According to r2SCAN, CsCl-type RuSi (space group Pm-3m) (remark: without LO-TO splitting) has a highest-frequency Γ mode without LO–TO splitting of 235 cm^-1. According to PBE, Fe<sub>2</sub>Ni (space group P-3m1) (+2% biaxial strain in the (0001) plane) has a mean atomic volume of 12 Å^3/atom. In experiments on Mo3Si (Pm-3n), the volume is 14.64 Å³/atom (diffraction). According to PBEsol, A15 Mo3Si (space group Pm-3n) has a mean atomic volume of 14 Å^3/atom. At the rev-vdW-DF2 level, α-PbO (space group P4/nmm) (+0.75% biaxial strain in the (001) plane) shows an energy relative to the unstrained structure of 0.682 meV per atom and an avg. in-plane stress (+ = tension) of 0.764 GPa. At the vdW-DF-cx level, HfZr<sub>3</sub>S<sub>8</sub> (space group P-4m2) (remark: doubtful: it includes the strain energy of another functional's geometry) shows a formation energy from the elements of -1.6 eV per atom. At the PBE level, Y2Sc3InSb6 (space group Cm) shows a density of electronic states g(E) within roughly 0.4 eV on either side of the Fermi level of 0.377 states/eV per atom. According to PBE0, HfTiS<sub>4</sub> (space group Pc) has a theoretical lowest direct band-gap energy E<sub>dir</sub> of 2.121 eV. At the r2SCAN level, K<sub>4</sub>AgAuBi<sub>2</sub> (space group C2/m) (+0.5% biaxial strain in the (100) plane) shows a maximum first-shell bond length around gold of 2.762 Å and a lattice strain perpendicular to the (100) planes of -0.390 %. According to AM05, NaBaTiBiO6 (space group F-43m, cubic) has a mean atomic volume of 13 Å^3/atom. According to HSE06@PBE, HgHF (space group F-43m) has a theoretical lowest direct band-gap energy E<sub>dir</sub> of 2.352 eV. At the optB88-vdW level, TaTi3Si3Ge (space group Pm) shows a density of electronic states g(E) within roughly 0.2 eV on either side of the Fermi level of 0.608 states/eV per atom. According to SevenNet-0 (machine-learned potential), Cu2AgF4 (space group Cmmm) has a lowest optical-branch frequency at the BZ center (negative for an imaginary mode) of -39.70 cm^-1. Experimentally, Mg2Sn (Fm-3m) has a Debye temperature of 240 K. At the PBE level, antifluorite Mg<sub>2</sub>Sn (space group Fm-3m) shows a longitudinal wave speed c<sub>L</sub> in a polycrystal of 4.634 km/s, a speed of sound (shear waves, polycrystal) of 2.711 km/s and a Debye temperature derived from elastic moduli of 300.2 K. At the HSEsol level, MoV3O8 (space group C2/m) shows a theoretical band gap of 0.0 eV. At the PBE level, Au<sub>3</sub>Bi (space group Pmmn) shows a theoretical band gap of 0.0 eV. According to PBE+D3(BJ), As<sub>2</sub>Sb<sub>2</sub>Se<sub>3</sub>Te<sub>3</sub> (space group Cm) (at 4.5 GPa) has a mean atomic volume of 25 Å^3/atom.